Simulation summary

formula  space group  system  functional  remark  result  experimental value
BiSb3Te6  C2/m, #12  -  r2SCAN+rVV10  -  magnetic moment 0.00 μB/atom  -
Hf3AlS6  I4_1/amd, #141  -  r2SCAN+rVV10  -  density 6.16 g/cm³; energy above competing phases 68 meV/atom; cohesive energy 5.82 eV/atom; states at Fermi level 0.39 per eV per atom  -
μ-Fe7W6  -  -  r2SCAN  -  shear modulus 112 GPa; Young's modulus 286 GPa  -
TaHfBaKO6  P4/nmm, #129  -  r2SCAN  -  magnetic moment 0.00 μB/atom  -
Al3CuCo  C2/m, #12  -  r2SCAN  -  density 4.85 g/cm³; energy above competing phases 13 meV/atom; cohesive energy 4.24 eV/atom; states at Fermi level 0.24 per eV per atom  -
VTi4C5  I4/m, #87  (310) face  r2SCAN  -  surface energy 1.62 J/m2  -
ZnIn2GeN4  Pc  -  r2SCAN+rVV10  -  density 6.65 g/cm³; energy above competing phases 15 meV/atom; cohesive energy 4.04 eV/atom  -
chalcopyrite ZnSiN2  -  -  r2SCAN  -  magnetic moment 0.00 μB/atom  -
Zr2SrBaSeS5  Pmc2_1, #26  -  r2SCANh  -  volume 25.0 Å³/atom  -
MoF3  R32, #155  temperature: 300  Boltzmann equation in r2SCAN+U  without scattering by spins  mean lattice thermal conductivity at 300 K by the Boltzmann equation in r2SCAN+U 4.72 W/(m K); lattice thermal conductivity in r2SCAN+U at 300 K in the worst direction 3.23 W/(m K); ratio of the lattice thermal conductivity in r2SCAN+U at 300 K in the best direction to that in the worst 2.4  -
BeCu  P2_13, #198  -  r2SCAN  -  volume 9.8 Å³/atom  BeCu (Pm-3m): volume = 9.82 Å³/atom (diffraction)
Cd4GeTeS5  Cc, #9  (010) face  r2SCAN  -  ionization potential 6.04 eV  -
Gd2O3  R-3c, #167  -  r2SCAN  -  shear modulus 58 GPa; Young's modulus 154 GPa  Gd2O3 (C2/m): shear modulus = 58.8 GPa (polycrystal, room-temperature moduli extrapolated linearly to zero porosity); Gd2O3 (phase not stated): Young's modulus = 124 GPa (ceramic, containing about 2% Tb, sintered at 1500 C)
TaSc3N4  Pm-3m, #221  -  r2SCAN  -  magnetic moment 0.00 μB/atom  -
CoSbTe  P2_1/c, #14  -  r2SCAN  -  shear modulus 71 GPa; Young's modulus 173 GPa  -
BiY2O2  I4/mmm, #139  -  r2SCAN  -  least plasma energy over polarisations 0.27 eV; ratio of the second-greatest to the greatest of the three principal plasma energies 1; share of sunlight that a flat surface absorbs 46 %; transmittance of daylight through a film 10 nm thick 95 %; plasmonic quality −ε1/ε2 at 633 nm 0.00; reflectance at 633 nm 65 %  -
PdTl2As4Se8  C2/c, #15  -  r2SCAN+rVV10  -  volume 27.1 Å³/atom  -
Tc2NbGe  Fm-3m, #225  (210) face  r2SCAN  -  work function 4.02 eV  -
RuO(OH)  Pmn21  -  r2SCAN  -  largest atomic moment 0.63 μB; magnetisation 0.35 T; size of the spin polarisation at Fermi level 100 %; lead of parallel spins over the best other order 23 meV per magnetic atom  -
ReRb3O5  P-3, #147  -  r2SCAN  -  density 4.20 g/cm³; energy above competing phases 53 meV/atom; cohesive energy 4.58 eV/atom  -
beta-WSi2  -  -  r2SCAN  -  volume 13.3 Å³/atom  WSi2 (I4/mmm): volume = 13.48 Å³/atom (diffraction)
VCuK2Se2S2  Fdd2, #43  -  r2SCAN  -  formation energy -1.13 eV/atom  -
Al2B2O  R-3m, #166  -  PBEsol  -  formation energy -0.90 eV/atom  -
NiSc2S  Cmcm, #63  -  r2SCAN  -  shear modulus 48 GPa; Young's modulus 125 GPa  -